Calculated properties

1. K₂TaBr₆ (Fm3̄m, No. 225), +1.5% equibiaxial strain in (001): DFT-LDA density of states N(E) averaged over approximately EF ± 0.2 eV 0.941 states/eV per atom
2. Sr₂TiPbO₆ (R3, No. 146), at the lattice parameters of Sr₂ZrPbO₆: GW (G0W0 from r2SCAN) computed min. direct gap 2.639 eV
3. Li₂MgNi₃H₉ (P3̄m1, No. 164), -1.5% equibiaxial strain in (0001): r2SCAN meta-GGA average volume per atom 7 A^3/atom
4. Na₂UO₄ (Pbam, No. 55), [010]–[100] shear strain: +3%: HSE06 hybrid DFT (remark: doubtful) CBM effective mass 7.26 m0
5. WNi₄Al (F4̄3m, No. 216): HSE03 density of states N(E) averaged over approximately EF ± 0.2 eV 0.662 states/eV per atom, near-EF spin polarization 42.50 %
6. PbHg2Se2Te (Immm): PET-OMAD-S (machine-learned potential) (remark: without LO-TO splitting) highest phonon wavenumber at q = 0 (without LO–TO splitting) 145 cm-1
7. KNaAl2Ge2 (P4mm), at 8 GPa: rev-vdW-DF2 computed electronic band gap 0.0 eV
8. Mg2ZnAs2 (Ibam), +1.5% uniaxial strain along [001]: DFT (PBEsol) average volume per atom 20 A^3/atom
9. ZrTe (P6̄m2, No. 187), uniaxially strained by +3% along [11̄00]: AM05 (remark: doubtful: the average over energy may be far from the value at the Fermi level itself, and can even change the other way) density of states N(E) averaged over approximately EF ± 0.2 eV 0.171 states/eV per atom
10. CH₄N₂Se (P4/nmm, No. 129), 0.5 GPa: MACE-MPA-0+D3(BJ) (machine-learned potential) (remark: doubtful: it relaxed to a cell whose proportions differ from the given one's by over 8%) average volume per atom 12 A^3/atom
11. LaAu6Si2 (P4/mmm), +1.6% biaxial strain in the (001) plane, other dimensions held: r2SCAN meta-GGA density of states N(E) averaged over approximately EF ± 0.2 eV 0.363 states/eV per atom, total energy per atom referenced to zero strain 6.536 meV atom⁻¹, ⟨σ∥⟩ (tension positive) 3.373 GPa
12. LiAgGe2 (P-6m2): optPBE-vdW average volume per atom 34 A^3/atom
13. Fe₂AlB₂ MAB phase, uniaxially strained by +1.2% along [100]: DFT (PBEsol) total magnetic moment per atom 0.5 Bohr magnetons per atom; vs experimental value: unstrained Fe2AlB2 (orthorhombic Fe2AlB2 type, Cmmm): saturation moment per atom 0.5 μB (powder, SQUID magnetometry)
14. PtTaS₂Te₂ (P3m1, No. 156): vdW-DF2 E_f -0.5 eV/atom
15. CsCl-type NiTi, 16 GPa: DFT (PBEsol) optical reflectance for 589 nm light 28.42 %, Im(ñ) at 589 nm 1.451, refractive index at a wavelength of 193 nm 0.753, Im(ñ) at 193 nm 2.226
16. AgAu₂CuIn₂ (P3m1, No. 156), at the lattice parameters of NiAu₂CuIn₂: DFT (PBEsol) density of states N(E) averaged over approximately EF ± 0.2 eV 0.232 states/eV per atom
17. MgHf₄N₅ (Immm, No. 71): PET-MAD-S 1.6 (machine-learned potential) average volume per atom 11 A^3/atom
18. ZnPb₂Sn₂Te₅ (R3m, No. 160): DFT (PBEsol) E_f -0.3 eV/atom
19. Ge₃Si₂C (Cm, No. 8), +2% equibiaxial strain in (001): PET-OMat-S (machine-learned potential) total energy per atom referenced to zero strain 7.765 meV atom⁻¹, ⟨σ∥⟩ (tension positive) 3.471 GPa
20. HP1-SiS₂ (P2₁/c, No. 14), uniaxially strained by -1.2% along [001]: HSE06+D3 a 6.346 angstrom, lattice constant b 7.963 angstrom, lattice parameter c 5.793 angstrom, calculated density 2.145 g/cm³, mean nearest-neighbour (NN) spacing 2.122 angstrom, shortest Si nearest-neighbour distance 2.120 angstrom; vs experimental value: unstrained SiS2 (orthorhombic, Ibam): density 2.04 g/cm³
21. alpha-Bi₂SeO₅: rVV10 bulk modulus K 53 GPa
22. Cl (Cmce, No. 64): rev-vdW-DF2 average volume per atom 26 A^3/atom; vs experimental value: volume 27.53 Å³/atom (22 K, diffraction)
23. Au₅In₂Sn₂ (P3̄m1, No. 164), 2 GPa: WC (remark: doubtful) density of states N(E) averaged over approximately EF ± 0.2 eV 0.322 states/eV per atom
24. Cs₂KRbS₆ (Cm, No. 8): r2SCAN meta-GGA polycrystalline shear wave velocity 1.657 km/s, θD from elastic constants 173.3 K
25. SrRu₂Ge₂ (I4/mmm, No. 139): r2SCAN meta-GGA a 4.319 angstrom, lattice parameter c 10.33 angstrom, calculated density 7.497 g/cm³, mean nearest-neighbour (NN) spacing 2.616 angstrom
26. ordered MnGa₀.₅Al₀.₅ (P4/mmm, No. 123): DFT (PBEsol) density of states N(E) averaged over approximately EF ± 0.2 eV 0.804 states/eV per atom, mean Fermi speed 2.471 10⁵ m/s, near-EF spin polarization -71.13 %, Voigt–Reuss–Hill shear modulus 49.07 GPa, Hill-averaged Young's modulus 134.2 GPa, elastic stiffness c11 180.2 GPa
27. NbV₂S₅Se (P3m1, No. 156): HSE06 hybrid DFT total magnetic moment per atom 0.2 Bohr magnetons per atom
28. Cd2Zn3STe4 (R3m): DFT (PBEsol) average volume per atom 29 A^3/atom
29. Pb₃Ge₂SSe₄ (R3m, No. 160), at the lattice parameters of Pb₃Sn₂SSe₄: DFT (PBEsol) CBM effective mass 0.21 m0
30. NaFeF₃ (Cmcm, No. 63), uniaxially strained by -2% along [010]: SevenNet-0 (machine-learned potential) average volume per atom 12 A^3/atom; vs experimental value: unstrained NaFeF3 (Cmcm): volume 11.95 Å³/atom (300 K, diffraction)
31. Ba₃RhC₃N₃ (P6₃/m, No. 176), 2 GPa: HSE06 hybrid DFT computed electronic band gap 1.0 eV
32. Ti₃V₃MoCo (Fmm2, No. 42): r2SCAN meta-GGA density of states N(E) averaged over approximately EF ± 0.4 eV 1.139 states/eV per atom, relative energy vs. R3̄ ordering 7.929 meV atom⁻¹